Calculated properties

We ran r²SCAN with independent particles and HSE06's gap, where absorption reaches 1 per μm on LuYS<sub>3</sub> (Pnma, #62) (remark: by direct transitions alone, 0.63 eV above the indirect gap) and found that its photon energy at which the absorption coefficient reaches 1 μm⁻¹ is 2.15 eV. We ran r²SCAN+rVV10, averaged at 300 K on Cd<sub>2</sub>SeCl<sub>2</sub> (P3m1, #156) and found that its ⟨m<sub>h</sub>*⟩ is 1.53 m_e. We ran r²SCAN, for the best-conducting or the mean polarisation on AuSb8 (P-3m1) and found that its lowest plasmon energy for the most conductive or the average polarisation is 15.70 eV. We ran DFT (r2SCAN) on RuPdAl<sub>2</sub> (Fm-3m, #225) and found that its E<sub>f</sub> is -0.85 eV per atom. We ran DFT (r2SCAN) on Ti4Au2C2N (P-3m1) and found that its min. optical phonon freq. is 47 1/cm, its frequency of the highest optical mode at q = 0 neglecting LO–TO splitting is 653 1/cm and its RMS phonon frequency is 362 1/cm. When NaNbOF4 (Cc) is calculated with r²SCAN+rVV10 with independent particles and HSE06's gap, at long wavelengths, the IPA birefringence Δn(0) in the static limit is 0.175 and the n(0) (IPA) is 1.60. When ScIr<sub>3</sub>B (Pm-3m, #221) is calculated with DFT (PBEsol), the electron-phonon resistivity at 300 K along the direction of highest conductivity is 25.17 μΩ cm, the resistivity anisotropy ρ<sub>max</sub>/ρ<sub>min</sub> is 1.00 and the electrical resistivity of a square nanowire 8 nm wide at 300 K is 43.8 μΩ cm. We ran DFT (r2SCAN) on antifluorite Rb2Se (Fm-3m) and found that its E<sub>f</sub> is -1.26 eV per atom. When Cs2TiF6 (P-3m1) is calculated with r²SCAN+rVV10, the cell volume per atom is 17.8 Å3/atom. Experiment gives it a volume of 18.59 Å³/atom (295 K, diffraction). When BaSrNH (P3m1, #156) is calculated with r²SCAN+rVV10, the computed energy band gap is 2.16 eV. When Pd<sub>3</sub>Be (I-42m, #121) is calculated with DFT (r2SCAN), the cell volume per atom is 13.1 Å3/atom. When Tl<sub>5</sub>Te<sub>2</sub>I (I4/mcm, #140) is calculated with r²SCAN+rVV10, the E<sub>f</sub> is -0.46 eV per atom. In the lab, Tl5Te2I (I4/mcm) shows a formation enthalpy of -301.1 kJ/mol, or -0.3901 eV/atom (298 K, EMF). We ran DFT (r2SCAN) on Lu<sub>2</sub>(BO<sub>3</sub>)F<sub>3</sub> (R32, #155) and found that its cell volume per atom is 12.8 Å3/atom. We ran r²SCAN, of the electrons alone, at long wavelengths on CsScO2 (R3m) and found that its refraction index is 2.054 and its linear birefringence is 0.074. When NaSn<sub>2</sub>N<sub>3</sub> (Cmc2<sub>1</sub>, #36) is calculated with r²SCAN+rVV10, the calculated density is 5.40 g cm⁻³, the energy relative to competing phases is 31 meV atom⁻¹ and the cohesive energy is 3.84 eV per atom. We ran DFT (r2SCAN) on BaCuInS3 (Cmcm) and found that its cell volume per atom is 22.2 Å3/atom.